Calculations on Ca2CdO2I2 in #12 with PBEsol+D3(BJ) yield an atomic volume of 21.9 A^3/atom. Calculations on NaClF in #139 with PBEsol yield an atomic volume of 17.0 A^3/atom. With rVV10, we obtain for WZrSTe3 in #156 an atomic volume of 26.5 A^3/atom. With HSE06+D3, we obtain for HRhS2 in #31 ((010) plane strained biaxially by -1.6%) an atomic volume of 15.6 A^3/atom. Measurements on TiNi3 (P63/mmc) find a volume of 11.67 Å³/atom (diffraction). With PET-OMat-S (machine-learned potential), we obtain for D022-TiNi3 an atomic volume of 11.7 A^3/atom. With r2SCAN, we obtain for Ca8Ni3Pt in #6 an atomic volume of 29.3 A^3/atom. Calculations on ordered Ga0.4In0.6N in #139 with r2SCAN yield an atomic volume of 11.5 A^3/atom. Calculations on Co15AgSn4 in P4/mmm with HISS (remark: doubtful) yield an atomic volume of 14.6 A^3/atom. With PBEsol, we obtain for Zr8Rh2FeNi in #90 ((001) plane strained biaxially by -0.75%) an atomic volume of 18.4 A^3/atom. With PBEsol, we obtain for Zr2V2B3 in #12 an atomic volume of 13.3 A^3/atom. With PET-OMat-S+D3(BJ) (machine-learned potential), we obtain for C4H5N3Se in #2 an atomic volume of 10.8 A^3/atom. With r2SCAN, we obtain for K3NaAg2SbBi in P1 an atomic volume of 33.0 A^3/atom. With SevenNet-l3i5 (machine-learned potential), we obtain for ScSeS in #2 an atomic volume of 22.1 A^3/atom. In the lab, C12H14N4O6Zn (P-1) shows a volume of 9.92 Å³/atom (293 K, diffraction). Calculations on C12H14N4O6Zn in P-1 with HSE06+D3(BJ) yield an atomic volume of 9.7 A^3/atom. Calculations on Sc3S in #63 (uniaxial strain ε = +3% along [010]) with PBEsol yield an atomic volume of 19.6 A^3/atom. Measurements on C4H6O2 (P21/c) find a volume of 8.96 Å³/atom (180 K, diffraction). With rVV10, we obtain for C4H6O2 in #14 an atomic volume of 8.4 A^3/atom. Measurements on SrP (P-62m) find a volume of 28.14 Å³/atom (diffraction). With WC, we obtain for SrP in #225 an atomic volume of 28.7 A^3/atom. With r2SCAN, we obtain for In2CoAu3Sn3 in #156 (remark: not the ground state) an atomic volume of 23.0 A^3/atom. With PET-OMat-S+D3(BJ) (machine-learned potential), we obtain for Bi4Sb2Te9 in #8 an atomic volume of 33.3 A^3/atom. Experimentally, unstrained Tl2SnCl6 (Fm-3m) has a volume of 27.53 Å³/atom (diffraction). With LDA, we obtain for Tl2SnCl6 in Fm-3m (-0.75% biaxial strain in the (001) plane) an atomic volume of 24.7 A^3/atom. Calculations on Sc2CdGa2 in #127 with HSE06 (remark: doubtful: it relaxed to a cell whose proportions differ from the given one's by over 8%) yield an atomic volume of 19.8 A^3/atom. With PBEsol, we obtain for WNi3 in #59 an atomic volume of 11.5 A^3/atom. Calculations on ZnSnN2 in #14 with rev-vdW-DF2 yield an atomic volume of 14.4 A^3/atom. Calculations on ZrHfCu in #107 with r2SCAN yield an atomic volume of 18.9 A^3/atom.